Computed values

CaSe3Sn2 [I4/mmm] / GGA-PBEsol / V/N 26 Å³/atom
Fr2H3Rb [I4/mmm], -3% isotropic strain within the (100) plane / r²SCAN / V/N 31 Å³/atom
AgPdRhZn [F-43m] / GGA-PBEsol / V/N 15 Å³/atom
CdInLa2 [P4/mmm] / SCAN / V/N 30 Å³/atom
BaMgAu2Ga [I-4m2] / r²SCAN / V/N 24 Å³/atom
Te2V3 [I4/mmm] / rVV10 / V/N 20 Å³/atom
CdGaZn2 [P4/mmm] / HISS / V/N 18 Å³/atom
LaO3P [R3m] / r²SCAN / V/N 16 Å³/atom
Ag3Sc2 [I4/mmm] / LDA / V/N 18 Å³/atom
CsKTl2O2 [Cm] / N12 / V/N 27 Å³/atom
CuRuSnZn [F-43m] / MACE-MPA-0 (machine-learned potential) / V/N 15 Å³/atom
Al3MoPtTi [Amm2] / r²SCAN / V/N 15 Å³/atom
Mg2Rb2SnTe4 [C2/m] / r2SCAN+SOC / V/N 37 Å³/atom
B4TaTi [Pmma], (2+2) SL / GGA-PBEsol / V/N 9 Å³/atom
Hf2Se8SnZr [P3m1] / r2SCAN+D3(BJ)-ATM / V/N 26 Å³/atom
AgF2H [P63/mmc] / GGA-PBEsol / V/N 14 Å³/atom
SeZr [P4/nmm] / PET-OMAD-S (machine-learned potential) / V/N 20 Å³/atom
InMoZn2 [P4/mmm] / r2SCAN+SOC / V/N 17 Å³/atom
Cl3Li7O2 [I4/mmm] / vdW-DF3-opt1 / V/N 12 Å³/atom
GeHfO8Pb2 [Cmm2] / r²SCAN / V/N 12 Å³/atom
AuGaNi2 [P4/mmm], +1.2% isotropic strain within the (001) plane / GGA-PBEsol / V/N 13 Å³/atom
Cd6MgSeTe6 [R3m] / r2SCAN0 / V/N 34 Å³/atom
PbGe2Si5 [Pmm2] / GGA-PBEsol / V/N 23 Å³/atom
Al2Ni [P2_1/m] / mBEEF / V/N 13 Å³/atom
ReS3TeW [P3m1] / r2SCAN+D3(BJ)-ATM / V/N 19 Å³/atom
Pd5Sn7 [I4mm], -3% uniaxial strain along [100] / PET-OMat-S (machine-learned potential) / V/N 22 Å³/atom
columbium [Im-3m] / GGA-PBEsol / V/N 17 Å³/atom; vs experiment: volume 17.98 Å³/atom (diffraction)
ordered In0.4Ga0.6As [I-4m2] / GGA-PBEsol / V/N 25 Å³/atom
SrGe2 [R-3m] / MACE-MPA-0 (machine-learned potential) / V/N 27 Å³/atom; vs experiment: SrGe2 (P-3m1): volume 25.11 Å³/atom (diffraction)
Al2Cu2Ti [I4/mmm] / MACE-MPA-0 (machine-learned potential) / V/N 14 Å³/atom
Cd3ZnSe3Te [Cm] / GGA-PBEsol / V/N 28 Å³/atom
manganese aluminium boride MAB phase, +2% isotropic strain within the (001) plane / HSEsol / V/N 9 Å³/atom; vs experiment: unstrained Mn2AlB2 (Cmmm): volume 9.35 Å³/atom (diffraction)